Zn16Se15I [Cm] by r²SCANh => theoretical density 5.18 g/cm^3, energy relative to competing phases 71 meV per atom
BiInTe(01-13) surface [P-3m1] by r²SCAN+rVV10 => work function 3.96 eV
Ruddlesden-Popper strontium orthotitanate [I4/mmm] by r²SCAN+rVV10 => ΔHf -3.42 eV per atom; vs observed: formation enthalpy = -2288 kJ/mol (298 K, Kubaschewski's thermochemical tables)
LiNbO3-type magnesium metatitanate [R3c] by the study of doping limits (r²SCAN, against HSE06's band edges) => n-type doping limit (E_CBM − EF) 0.56 eV, Fermi-level limit for hole doping, measured upward from the top of the valence band 2.26 eV
CsScW2O8 [P-3m1] by HSE06 => average volume per atom 20.6 Å^3/atom
Nb3Se2 [I4/mmm] by vdW-DF-cx => theoretical density 7.61 g/cm^3, energy relative to competing phases 33 meV per atom, DOS at the Fermi level 0.40 per eV per atom
perovskite calcium tin oxide by derived from a search for surface states (r²SCAN) (remark: may differ on a face or cut of like energy) => surface-to-bulk band gap ratio (semilocal DFT) 59 %
alpha-cristobalite silicon dioxide(112) surface [P41212] by r2SCAN => E_surf 1.71 J m⁻²; vs observed: SiO2 (amorphous): mean surface energy = 0.259 J/m² (296 K, surface enthalpy, dried precipitated silica gel, heat of solution calorimetry)
InSe3 [P1] by r2SCAN => high-frequency dielectric constant ε∞ (r2SCAN) 8.09
Zr2Ir3Si5 [Ibam], (101) surface by r2SCAN => work function 4.38 eV
Ba4GeP4 [P-43n] by r²SCAN+rVV10 => shear elastic modulus 23 GPa, tensile modulus 59 GPa
SbAs3Te6 [P21/m], neutral V_Te, Te-rich limit by r²SCAN+rVV10 => E_f 1.06 eV
CeRu2CP(132) surface [Cmcm] by r2SCAN => E_surf 1.78 J m⁻²
Cu2ZnSnTe3Se [Cm] by r²SCAN+rVV10 => theoretical density 5.99 g/cm^3, energy relative to competing phases 42 meV per atom, atomization energy per atom 3.24 eV per atom, DOS at the Fermi level 0.02 per eV per atom
BaZn2Sb2 [Pnma], (011) surface by r²SCAN+rVV10 => E_surf 0.68 J m⁻²
Hf2AuAl3 [R-3m] by r2SCAN => computed energy band gap 0.00 eV